Computed values

orthorhombic ordered Ge<sub>0.25</sub>Sn<sub>0.25</sub>Si<sub>0.5</sub>O<sub>2</sub> [Immm, no. 71]
functional: rigid-ion Morse (force field)
atomic volume: 9.5 Å^3/atom

MgTiO3 [C2/m]
functional: GGA-PBE
atomic volume: 11.8 Å^3/atom
experiment: MgTiO3 (R-3): volume = 10.25 Å³/atom (diffraction)

AgAu3In4N4I4 [C2]
functional: PET-MAD-S 1.6 (machine-learned potential)
atomic volume: 24.3 Å^3/atom

orthorhombic Ti<sub>5</sub>CN<sub>4</sub> [Immm, no. 71]
functional: PET-OMat-S (machine-learned potential)
atomic volume: 9.7 Å^3/atom

rhombohedral lanthanum aluminum hydride LaAlH<sub>6</sub> [R-3m, no. 166]
functional: PET-OMAD-S (machine-learned potential)
atomic volume: 9.5 Å^3/atom

L10 NiFe [P4/mmm, no. 123]
functional: GGA-PBEsol
atomic volume: 10.8 Å^3/atom
experiment: volume = 11.49 Å³/atom (diffraction)

trigonal ZrNbCN [P3m1, no. 156]
functional: GGA-PBEsol
atomic volume: 11.4 Å^3/atom

Si2GeSn [P3m1]
functional: GGA-PBEsol
atomic volume: 24.0 Å^3/atom